DFT results

According to GGA-PBE, FeScO3 in R32 (on the lattice of FeAlO3) has a density of states N(E) averaged over approximately E_F ± 0.2 eV of 0.497 states/eV per atom, a spin polarisation near the Fermi level of -100 % and a highest spin moment of any atom of 0.895 μB. When unstrained FeScO3 (R3c) is measured, the ordered moment is 3.71 μB (for Fe, roughly, at 5 K).
At the PBE+U level, the strontium vanadium indium oxide Sr₅V₂InO₁₀ in I4/mmm, no. 139 shows an E_form of -2.80 eV atom⁻¹.
At the revPBE level, the niobium nitride Nb₃N₅ in Cmcm, no. 63 shows a hole conductivity effective mass (directional harmonic mean) of 0.557 m_e.
At the GGA-PBEsol level, the gallium vanadium sulfide GaVS₄ in Cmmm, no. 65 shows a crystal density of 3.764 g/cc, a mean NN distance of 2.318 Å, a unit-cell edge length a of 7.840 Å, a lattice constant b of 8.286 Å, a cell parameter along the c axis of 3.381 Å and a mean S-site bond distance (CN = 3) of 2.361 Å.
According to GGA-PBEsol, the cobalt nickel silicide CoNi₂Si₆ in Immm, no. 71 (biaxial ε_∥ = +0.75%, (001) plane) has a unit-cell edge length a of 3.812 Å, a lattice constant b of 5.372 Å, a cell parameter along the c axis of 11.29 Å, a crystal density of 4.953 g/cc, a mean NN distance of 2.307 Å and a shortest center-to-vertex distance in the Ni coordination polyhedron of 2.321 Å.
According to r²SCAN, Ca₂F₂O in Cmmm, no. 65 (using the Sr₂OF₂ cell parameters) (remark: doubtful) has a hole conductivity effective mass (directional harmonic mean) of 3.401 m_e.
At the GGA-PBEsol level, the Ag-Au compound Ag₃Au₅ in I4/mmm, no. 139 shows a unit-cell edge length a of 5.730 Å, a cell parameter along the c axis of 8.194 Å, a crystal density of 16.15 g/cc, a mean NN distance of 2.865 Å, a shortest center-to-vertex distance in the Au coordination polyhedron of 2.865 Å and a distance from Au to its farthest first-shell neighbor of 2.881 Å.
According to PET-OMat-S+D3(BJ) (machine-learned potential), a 2D sheet of Hf₂S₃Se₃Ti has a lowest optical phonon frequency at Γ (imaginary shown as negative) of 53.28 cm^-1.
At the MACE-MPA-0 (machine-learned potential) level, Se₂TaTe₂Ti in Pm, no. 6 shows a lowest optical phonon frequency at Γ (imaginary shown as negative) of 65.25 cm^-1.
At the GGA-PBEsol level, WMo in Cmme (at 3 GPa) shows a distance from W to its farthest first-shell neighbor of 2.728 Å and a ΔV/V of -0.961 %.
At the GGA-PBEsol level, the Ru-Pd-Zn-Pb compound RuPdZnPb in P4mm, no. 99 (biaxial ε_∥ = -1.6%, (001) plane) shows an out-of-plane strain ε_⊥ for the (001) orientation of 2.047 %.
According to LDA, CLaN in C2/m, no. 12 (remark: doubtful: it includes the strain energy of another functional's geometry) has an E_form of -0.56 eV atom⁻¹.
According to r²SCAN, CNNbV in Pmm2, no. 25 has a crystal density of 6.098 g/cc, a mean NN distance of 1.996 Å, a unit-cell edge length a of 3.527 Å, a lattice constant b of 4.270 Å, a cell parameter along the c axis of 6.142 Å and a mean V-site bond distance (CN = 4) of 2.029 Å.
According to GGA-PBE, HfNOZr in R3m, no. 160 has an E_form of -2.12 eV atom⁻¹.
At the Tersoff (force field) level, GeSi3 in P2/m (-1% uniaxial strain along [100]) shows an E_strained − E_unstrained of 1.072 meV per atom and an applied uniaxial stress (σ > 0 for tension) of -1.663 GPa.
According to GGA-PBEsol, HfZrO4 in Pc (-2.4% biaxial strain in the (001) plane) has a V/N of 10.8 Å3/atom.
According to SevenNet-l3i5 (machine-learned potential), the tantalum niobium selenide Ta₂Nb₄Se₁₅ in Cm, no. 8 has a lowest optical phonon frequency at Γ (imaginary shown as negative) of 25.38 cm^-1.
At the PET-OMAD-S+D3(BJ) (machine-learned potential) level, ordered Hg₀.₅Cd₀.₅Se in P3m1, no. 156 ([1-100], [0001] shear strain component = +4.5%) (remark: without LO-TO splitting) shows a highest-frequency Γ mode without LO–TO splitting of 192 cm^-1.
According to GGA-PBEsol, H₂NaO₉Sb₃ in P-1, no. 2 (remark: doubtful) has a hole conductivity effective mass (directional harmonic mean) of 8.059 m_e.
According to HSE06@PBE, wurtzite AsGa in P6₃mc, no. 186 has a theoretical bandgap of 1.29 eV. When AsGa (phase not stated) is measured, the band gap is 1.42 eV (approximate, undoped).
According to PET-OMat-S (machine-learned potential), YAH (AlO₃Y) has a V/N of 12.0 Å3/atom. Experiment gives it a volume of 12.34 Å³/atom (diffraction).
At the GGA-PBEsol level, the lithium titanium oxide Li₈TiO₆ in P6₃cm, no. 185 shows a V/N of 9.5 Å3/atom.
According to GGA-PBEsol, a 2D sheet of AsSe₄V (using the AsNbSe₄ cell parameters) has a mean NN distance of 2.471 Å, a separation of the outermost nuclei along the surface normal of 3.253 Å and a mean V-site bond distance (CN = 6) of 2.487 Å.
According to GGA-PBE, a 2D sheet of BiSbSe₃ (remark: doubtful) has an ionization potential (IP) of 5.65 eV.